First-principles data

Measurements on Se0.5Te0.5 (alloy, P3121) find an optical gap of 0.75 eV (approximate, nominal composition, optical absorption). HSE gives TeSe (P1) a calculated bandgap energy of 0.69 eV.

r²SCAN gives an orthorhombic HfFeAl(001) slab (#38) a surface energy γ of 2.23 J/m2.

When Al2O3 (corundum, R-3c) is measured, the shear modulus is 163 GPa (polycrystal, 298 K). When Al2O3 (phase not stated) is measured, the Young's modulus is 380 GPa (whisker). r²SCAN gives Al2O3 (Cmc21) a modulus of rigidity of 48 GPa and a Young's modulus (Y) of 123 GPa.

r²SCAN predicts that SrAl2Ge2O8 (P-3) has a ρ_calc of 3.63 g/cm^3, a ΔE vs. competing phases of 12 meV/atom and an atomization energy per atom of 5.70 eV atom⁻¹.

r²SCAN+rVV10 predicts that a monoclinic Li₂TeS₃(100) slab (#14) has a surface energy γ of 0.27 J/m2.

r²SCAN predicts that an orthorhombic Ti₂NbTl(100) slab (#63) has a surface energy γ of 1.78 J/m2.

r²SCAN predicts that ScO (Pmmn) has an incompressibility of 135 GPa.

In the lab, KLiSe (P4/nmm) shows a volume of 24.62 Å³/atom (diffraction). r²SCAN+rVV10 gives KLiSe (P4/nmm) an average volume per atom of 23.9 Å³ per atom.

Measurements on SiC (hexagonal, P63mc) find a mean surface energy of 3 J/m². r²SCAN predicts that the (110) surface of 3C-SiC (F-43m) has a surface energy γ of 3.19 J/m2.

r²SCAN gives triclinic Fe₃Al₃Si₂ (#2) a largest local moment of 1.63 μB, a μ_0M_s of 0.00 T, an abs((N_↑ − N_↓)/(N_↑ + N_↓)) at EF of 0.00 % and an energetic preference for ferromagnetism over the lowest-lying alternative ordering of -19 meV per magnetic atom.

r²SCAN gives a half-Heusler ZrPdPb(100) slab an electron work function of 3.68 eV.

PBEsol+DMFT at 600 K gives galaxite (MnAl₂O₄) a minimum of the magnetic-ion character at the VBM and at the CBM (DMFT, 0 if gapless or if the gap is set by a wide band) of 0.00 %.